First-principles data

* GeSb2Se2Te2 in R3m, two-dimensional crystal, 1 ML: r2SCANh calculated direct band gap 0.935 eV
* MgZnO2 in R3m, (11-20) surface, 6.5 Å film: PBE0@PBE calculated direct band gap 4.650 eV; vs measured: MgZnO2 (alloy, P63mc): band gap = 4.5 eV (film)